DFT results

With SCAN+rVV10, we obtain for CsKBrI in R3m (+1% uniaxial strain along [0001]) a volume per atom of 44.9 Å³ per atom. With PBEsol, we obtain for TaMgSb in No. 129 a volume per atom of 20.8 Å³ per atom. With SevenNet-l3i5 (machine-learned potential), we obtain for Ba2CuO2F in R-3m a volume per atom of 22.7 Å³ per atom. Calculations on AlNiF6 in R-3 with HSE06 yield a volume per atom of 11.4 Å³ per atom. With HSE06, we obtain for Cd2Mg2SeS3 in No. 44 a volume per atom of 19.7 Å³ per atom. With PET-MAD-S 1.6+D3(BJ) (machine-learned potential), we obtain for Ca3AtI5 in R3 a volume per atom of 40.8 Å³ per atom. With r2SCAN, we obtain for AlTi2N in No. 160 a volume per atom of 13.1 Å³ per atom. Calculations on Al3B2As5 in No. 44 with HSE06 yield a volume per atom of 18.9 Å³ per atom. Calculations on SnNi2Zr2 in No. 65 (+0.75% (010) biaxial strain) with r2SCAN yield a volume per atom of 17.7 Å³ per atom. In the lab, unstrained SnNi2Zr2 (P4/mbm) shows a volume of 17.05 Å³/atom (diffraction). With r²SCAN+D3(BJ), we obtain for Sc4NSe3 in No. 65 a volume per atom of 17.7 Å³ per atom. Calculations on Nb2Hf2CN2 in No. 44 with LDA yield a volume per atom of 12.4 Å³ per atom. With r²SCAN-L, we obtain for Cd3Mg2S4Se in No. 44 (+0.75% (001) biaxial strain) a volume per atom of 25.0 Å³ per atom. Calculations on Zn4Cd2Se4STe in No. 1 with PBEsol yield a volume per atom of 24.5 Å³ per atom. Calculations on BiIn2Ni4Ti4Sb in No. 82 (-1.5% (001) biaxial strain) with PBEsol yield a volume per atom of 16.8 Å³ per atom. With HSE06, we obtain for LaYPdGa in Amm2 a volume per atom of 25.3 Å³ per atom. Calculations on Ta8Si3C in P422 with PBEsol yield a volume per atom of 15.1 Å³ per atom.